- BeMg2Te6Zn3 (P3m1): HSE06 calculated smallest direct gap 2.465 eV
- rock salt SZn: HSE06 calculated smallest direct gap 3.450 eV; vs observed: SZn (zincblende, F-43m): band gap 3.85 eV (19 K, measured value quoted from literature)
- MgSe5Sr4 (R-3m): PBEsol volume 27.7 Å³/atom
- AlSb6Sc5 (R3): MACE-MPA-0 (machine-learned potential) formation energy -0.55 eV/atom
- MoNi2Pt (I-4m2): SevenNet-0 (machine-learned potential) (remark: doubtful: it relaxed to a cell whose proportions differ from the given one's by over 8%) elastic constant C44 70.64 GPa, Poisson's ratio (Hill average) 0.409, longitudinal speed of sound in a polycrystal 4.542 km/s, transverse speed of sound in a polycrystal 1.780 km/s, elastic Debye temperature 254.6 K
- zinc blende HgTe, (001) in-plane biaxial strain of +1.2%: PET-MAD-S 1.6+D3(BJ) (machine-learned potential) volume 35.0 Å³/atom; vs observed: unstrained HgTe (F-43m): volume 34.01 Å³/atom (diffraction)
- AlPOSe3 (P1): OFR2 (remark: doubtful) hole mass (harmonic mean over directions) 1.170 m_e
- Ba3HfZr2O9 (P-3m1), +3.38% shear strain between [0001] and [11-20]: MACE-MPA-0 (machine-learned potential) energy relative to the unstrained cell 5.221 meV/atom, shear stress 3.252 GPa
- GaSiSnSr2 (Pm): PET-MAD-S 1.6 (machine-learned potential) volume 27.6 Å³/atom
- Al3BN2Sb2 (P3m1): MACE-MPA-0 (machine-learned potential) lowest optical phonon at the zone centre (negative if imaginary) 25.90 cm⁻¹
- Bi2O2S (Pnnm): r²SCAN volume 18.1 Å³/atom
- Al2BaGa2PbSe8 (P422): MS0 formation energy -1.01 eV/atom
- MgNiO2 (Pmmm), -3% strain applied along the [001] axis: HSE06 volume 9.0 Å³/atom
- In2AlP2As (P3m1): PBEsol (remark: doubtful) mean electronic relative permittivity 10.97, long-wavelength refractive index (mean over directions) 3.313
- AlP (I4mm): PBEsol lowest optical phonon at the zone centre (negative if imaginary) 289.2 cm⁻¹
- Li2O (P42/mnm), (001) in-plane biaxial strain of +3%, no out-of-plane cell relaxation: rigid-ion Morse (force field) energy relative to the unstrained cell 8.784 meV/atom, mean in-plane stress, positive in tension 4.387 GPa
- Cd3Mg2Te5 (R3m), (10-10) in-plane biaxial strain of -3%, no out-of-plane cell relaxation: PBEsol calculated smallest direct gap 1.220 eV; vs observed: Cd0.6Mg0.4Te (alloy, F-43m): band gap 2.35 eV (film, 5 K)
- As2SiZn (R3m), (11-20) in-plane biaxial strain of -1%: HSE12 energy relative to the unstrained cell 1.822 meV/atom, mean in-plane stress, positive in tension -1.378 GPa
- Sc2YAlN4 (P4mm): HLE17 calculated band gap 0.52 eV
- cubic perovskite CsMgCl3 (Pm-3m): HSE06 density 3.323 g/cm³, mean distance to the nearest neighbour 2.755 Å, lattice constant a 5.088 Å, mean distance from the Mg site to its 6 nearest neighbours 2.544 Å; vs observed: CsMgCl3 (hexagonal, CsNiCl3 type, P63/mmc): density 3.09 g/cm³ (single crystal, X-ray density)
- CoPtSe4 (P2/m), +3% uniaxial deformation along [010], cell otherwise fixed: r²SCAN+rVV10 (remark: without LO-TO splitting) highest zone-center phonon frequency 277 cm-1
- IrLaSb (P63/mmc): PBEsol elastic constant C33 79.18 GPa, elastic constant C44 39.14 GPa, Drude plasma energy (mean over directions) 4.023 eV, Drude plasma energy (in the basal plane) 3.752 eV, Drude plasma energy (along c) 4.515 eV, resistivity times mean free path, ρλ (mean over directions) 12.57 10⁻¹⁶ Ω m²
- SrAuCuSi2 (I-4m2): HSE12s+SOC density of states within about 0.2 eV of the Fermi level 0.268 states/eV per atom
- defect chalcopyrite Ga2MgSe4: r²SCAN+D3(BJ) (remark: doubtful: it includes the strain energy of another functional's geometry) formation energy -0.94 eV/atom
- CFLaO3 (P-62m): PET-MAD-S 1.6 (machine-learned potential) volume 12.5 Å³/atom
- Ir3W2Zn (P4/mmm): PBEsol lowest optical phonon at the zone centre (negative if imaginary) 75.31 cm⁻¹, resistivity from phonons at 300 K (in the basal plane) 8.310 μΩ cm, resistivity from phonons at 300 K (along c) 12.16 μΩ cm, electron-phonon coupling constant λ 0.338, electrons' mean free path at 300 K 11.76 nm
- AuCu4In (F-43m): r²SCAN density of states within about 0.2 eV of the Fermi level 0.367 states/eV per atom
- CsK3Se2 (P-4m2): PBEsol volume 39.9 Å³/atom
- Al3As4In2P (R3m): HSE06 (remark: doubtful: it includes the strain energy of another functional's geometry) formation energy -0.50 eV/atom
- BaCd4In4Sr3 (Pm): r²SCAN (remark: without LO-TO splitting) highest zone-center phonon frequency 141 cm-1
- wurtzite CdSe (P63mc), +0.75% strain applied along the [11-20] axis: PBEsol volume 28.2 Å³/atom; vs observed: unstrained CdSe (P63mc): volume 28.05 Å³/atom (diffraction)
- Br6GePbTl2 (R3): GLLB-SC mean electron effective mass 0.47 m_e